DFT results

formula; symmetry; theory; volume per atom [Å3/atom]; experimental value
hexagonal TiKPBr2; #187; PBEsol; 27.7; -
In4Sb3N; P-43m; MACE-MPA-0 (machine-learned potential); 29.7; -
CoPd5I2; I4/mmm; rVV10; 20.8; -
rhombohedral Sn2CdZnO6; #146; MACE-MPA-0 (machine-learned potential); 12.7; -
rhombohedral TiZrSn2O6; #160; r2SCAN+rVV10; 13.4; -
monoclinic SnSiGe2; #8; PBE; 25.7; -
L10 PtZn; P4/mmm; MACE-MPA-0 (machine-learned potential); 14.6; volume 14.40 Å³/atom (diffraction)
SiC; R-3m; non-SCC DFTB (tight binding); 11.0; SiC (R3m): volume 10.33 Å³/atom (diffraction)